First-principles data

With DFT-r2SCAN, we obtain for the Hf-Ga-Al compound HfGaAl in P4/nmm a lattice constant a of 3.865 Å, a lattice constant c of 6.958 Å, a ρ_calc of 8.792 g/cc and an average nearest-neighbor distance of 2.701 Å. Calculations on CuV2O6 in P-1 with DFT-PBEsol yield a lattice constant a of 3.587 Å, a lattice parameter b of 4.967 Å, a lattice constant c of 6.729 Å, a ρ_calc of 3.811 g/cc, an average nearest-neighbor distance of 1.731 Å and an average distance d_avg from V to the 5 nearest atoms of 1.813 Å. When CuV2O6 (P-1) is measured, a = 9.168, b = 3.543, c = 6.478 Å (triclinic, crystal structure determination, on the paper's own axes). With DFT-HSE06, we obtain for reidite (ZrSiO4) in I41/a (+0.8% biaxial strain in the (001) plane) a lattice constant a of 4.766 Å, a lattice constant c of 10.42 Å, a ρ_calc of 5.146 g/cc, an average nearest-neighbor distance of 1.737 Å, a minimum distance from Si to its nearest neighbors of 1.653 Å and a longest Si–neighbour distance in the first coordination sphere of 1.653 Å. As measured, ZrSiO4 (scheelite-type, I41/a) has a = 4.73, c = 10.48 Å (high-pressure phase). As measured, unstrained ZrSiO4 (scheelite type, I41/a) has a density of 5.19 g/cm³. With DFT-r2SCAN, we obtain for Ag4SnSb in P4/mmm a lattice constant a of 3.783 Å, a lattice constant c of 8.544 Å, a ρ_calc of 9.126 g/cc and an average nearest-neighbor distance of 2.837 Å. Calculations on magnesium boron nitride in P4/mmm (uniaxially strained by -1.2% along [001]) with DFT-r2SCAN yield a lattice constant a of 3.092 Å, a lattice constant c of 7.748 Å, a ρ_calc of 2.820 g/cc, an average nearest-neighbor distance of 1.741 Å, a minimum distance from N to its nearest neighbors of 1.338 Å and a longest N–neighbour distance in the first coordination sphere of 2.186 Å. Measurements on Mg3BN3 (hexagonal, Mg3BN3(I), low-pressure phase, P63/mmc) find a density of 2.39 g/cm³. With DFT-r2SCAN, we obtain for pyrochlore-type indium disilicate a lattice constant a of 9.432 Å, a ρ_calc of 6.299 g/cc, an average nearest-neighbor distance of 1.864 Å and an average distance d_avg from Si to the 6 nearest atoms of 1.797 Å. In experiments on it, a = 9.413 Å (powder, X-ray diffraction). In experiments on In2Si2O7 (C2/m), the density is 5112 kg/m³, or 5.112 g/cm³. Calculations on titanium vanadium carbide (TiVC) in Cmmm with DFT-r2SCAN yield a lattice constant a of 6.662 Å, a lattice parameter b of 7.132 Å, a lattice constant c of 3.032 Å, a ρ_calc of 5.109 g/cc and an average nearest-neighbor distance of 2.036 Å. Calculations on ordered CdS0.25Te0.75 in Pmm2 with DFT-r2SCAN yield a lattice constant a of 4.523 Å, a lattice parameter b of 9.070 Å, a lattice constant c of 6.340 Å, a ρ_calc of 5.520 g/cc and an average nearest-neighbor distance of 2.698 Å.